First-principles data

Q: What does HSE06 give for ZrBeN₂ (I-42d)?
A: The calculated smallest direct gap is 3.00 eV.

Task: estimate the HSE06 result for Sr₂As₂O₇ (C2/m).
Answer: calculated smallest direct gap 5.64 eV

Q: What does r2SCANh give for Ta₃Ca₂NaO₁₀ (I-4m2)?
A: The calculated smallest direct gap is 4.02 eV, the calculated SOC-corrected band gap is 3.53 eV, the theoretical density is 6.05 g/cm³ and the formation energy ΔEcp relative to the most competing phases is 68 meV per atom.

Q: What does r2SCAN give for MgNa₂Cl₄ (Pbam)?
A: The calculated smallest direct gap is 5.81 eV.

Q: What does r2SCAN give for Y2BeThO6 (Cmc21)?
A: The calculated smallest direct gap is 5.03 eV.

Q: What does HSE06 give for Pt₃KBr₇ (R3)?
A: The calculated smallest direct gap is 2.64 eV.

Task: estimate the HSE06 result for Lu3GaO6 (P21/c).
Answer: calculated smallest direct gap 6.09 eV and theoretical density 9.58 g/cm³

Q: What does HSE06 give for CsBeF3 (Pnma)?
A: The calculated smallest direct gap is 8.99 eV.

Task: estimate the r2SCAN+U result for VZrF₆ (Imma).
Answer: calculated smallest direct gap 0.82 eV

Task: estimate the HSE06 result for Ag₂TeBr₆ (R-3).
Answer: calculated smallest direct gap 2.98 eV

Task: estimate the r2SCANh result for ZnK₂GeO₄ (I-4).
Answer: calculated smallest direct gap 4.48 eV, theoretical density 3.86 g/cm³ and formation energy ΔEcp relative to the most competing phases -25 meV per atom

Task: estimate the HSEsol result for MgCu₂SiTe₄ (P-42m).
Answer: calculated smallest direct gap 0.80 eV, theoretical density 5.26 g/cm³ and formation energy ΔEcp relative to the most competing phases 37 meV per atom

Task: estimate the HSE06 result for FeO₂H₂ (P-3m1).
Answer: calculated smallest direct gap 2.96 eV

Q: What does HSE06 give for Hg₃IBr₅ (Cc)?
A: The calculated smallest direct gap is 2.91 eV.

Task: estimate the HSE06 result for MgS₂O₇ (C2).
Answer: calculated smallest direct gap 7.61 eV, theoretical density 2.39 g/cm³ and formation energy ΔEcp relative to the most competing phases 41 meV per atom

Q: What does HSE06 give for ThSr₃As₂Te₂ (R-3m)?
A: The calculated smallest direct gap is 1.88 eV.

Task: estimate the r2SCAN+rVV10 result for BiCsS₂ (P6₃/mmc).
Answer: calculated smallest direct gap 1.92 eV
As measured, BiCsS2 (β, CsSbS2 type, P21/c) has a band gap of 1.43 eV.

Task: estimate the HSE06 result for CuKSe (P6₃/mmc).
Answer: calculated smallest direct gap 1.42 eV

Q: What does HSE06 give for LiYSeS (P212121)?
A: The calculated smallest direct gap is 2.91 eV.

Q: What does HSE06 give for AlAgS₂ (P3m1)?
A: The calculated smallest direct gap is 2.94 eV.
As measured, AlAgS2 (I-42d) has a band gap of 3.19 eV (the energy of the direct band-edge exciton, at 300 K, by thermoreflectance spectroscopy, on a single crystal).

Task: estimate the r2SCAN+rVV10 result for TlCrSe₂O₈ (P-3).
Answer: calculated smallest direct gap 2.87 eV

Q: What does HSE06 give for PbSnS2 (Pmn21)?
A: The calculated smallest direct gap is 1.72 eV.

Q: What does r2SCAN+U give for Fe₂AgNaO₄ (P2₁)?
A: The calculated smallest direct gap is 2.10 eV.

Task: estimate the r2SCAN+U result for V₃Mn₂O₅ (Immm).
Answer: calculated smallest direct gap 1.56 eV